With DFT-PBE, we obtain for CdTe a V/N of 35.9 Å^3/atom. Experiment gives it a volume of 34.01 Å³/atom (diffraction).

With DFT-PBEsol, we obtain for BaPbZr2O6 [Pmm2] (+1% uniaxial strain along [001]) a V/N of 14.5 Å^3/atom.

With DFT-PBEsol, we obtain for PrAu2Cd [Fm-3m] (+1.5% biaxial strain in the (001) plane) (remark: not the ground state) a V/N of 21.5 Å^3/atom.

With PET-OMAD-S (machine-learned potential), we obtain for TaNbCN [P4/mmm] a V/N of 10.7 Å^3/atom.

Calculations on KCrS2 [R-3m] with SevenNet-0 (machine-learned potential) yield a V/N of 20.7 Å^3/atom. Measurements on KCrS2 (R-3m) find a volume of 19.99 Å³/atom (diffraction).

Calculations on SnGeSb4Te8 [C2/m] (+1% biaxial strain in the (100) plane) with rev-vdW-DF2 yield a V/N of 32.1 Å^3/atom.

With DFT-PBE, we obtain for LiAg2Al [P4/mmm] (P4/mmm order with 67% unlike pairs) a V/N of 15.9 Å^3/atom. As measured, LiAg2Al (Fm-3m) has a volume of 15.74 Å³/atom (diffraction).

Calculations on rock salt SiC [Fm-3m] with DFT-PBE yield a V/N of 8.3 Å^3/atom. When SiC (R3m) is measured, the volume is 10.33 Å³/atom (diffraction).

With optB88-vdW, we obtain for Zr2Rh [I4/mcm] a V/N of 19.9 Å^3/atom.

With MACE-MPA-0+D3(BJ) (machine-learned potential), we obtain for anticotunnite Na2S a V/N of 20.4 Å^3/atom. When Na2S (Fm-3m) is measured, the volume is 23.39 Å³/atom (diffraction).

With DFT-PBE, we obtain for CsNaF2 [P4/mmm] a V/N of 23.4 Å^3/atom.

With DFT-r2SCAN, we obtain for BaSrHfTiO6 [Pmmm] (-1% biaxial strain in the (100) plane) a V/N of 13.1 Å^3/atom.